DFT results

formula  space group  system  theory  remark  result  lab value
Cd2SeTe  P3m1  -  bond-order (force field)  -  elastic constant C44 17.46 GPa  -
D019 MgCd3  P63/mmc  -  r2SCAN+SOC  -  volume 21.0 Å³ per atom  volume 21.22 Å³/atom (diffraction)
Fe7Co4Ni3  P4mm  -  EAM (force field)  without LO-TO splitting  top optical phonon 284 cm⁻¹  -
Al₂B₂InN₅  No. 160  -  DFT-LDA  -  computed band gap 1.02 eV  -
Mn2SSe  P-6m2  +2% uniaxial strain along [1-100], other dimensions held  GGA-PBE  -  net moment 0.00 μB per atom  -
HfZrCN  Cm  +1.6% uniaxial strain along [100]  DFT-LDA  -  lattice constant a 10.85 Å; lattice constant b 3.208 Å; lattice constant c 9.116 Å; density 10.31 g/cm³; mean distance to the nearest neighbour 2.267 Å; shortest distance from C to its first shell of neighbours 2.245 Å  -
CTa  No. 225  at the lattice parameters of PaC  DFT-LDA  without LO-TO splitting  top optical phonon 84 cm⁻¹  -
ScSe  Fm-3m  on the lattice of ScS  GGA-PBE  -  mean distance to the nearest neighbour 2.611 Å; mean distance from the Se site to its 6 nearest neighbours 2.611 Å  -
B₂NP  No. 38  -  rVV10  -  energy of formation -0.26 eV per atom  -
HgCdSe2  P3m1  -  PBE+D3(BJ)  -  computed band gap 0.00 eV  -
Al₂As₅GaIn₂  No. 44  -  PET-OMat-S (machine-learned potential)  -  shear modulus (Hill average) 32.36 GPa; Young's modulus (Hill average) 81.72 GPa  -
K2Y2S3O  Pm  -  PBE0@PBE  -  computed band gap 4.15 eV  -
AlBN₂  No. 156  at 20 gigapascals  DFT-LDA  -  computed band gap 3.79 eV  -
La2BiAlO6  Fm-3m  -  GGA-PBEsol  doubtful  hole mass (harmonic mean over directions) 1.406 m_e  -
AlMo₃Nb₃Pt  No. 25  -2% [100] uniaxial strain  GGA-PBEsol  -  volume 15.8 Å³ per atom  -
C₆GeSi₃  No. 8  (010) biaxial strain, ε = +2.4%  PBE+D3  -  density of states within about 0.2 eV of the Fermi level 0.159 states/eV per atom  -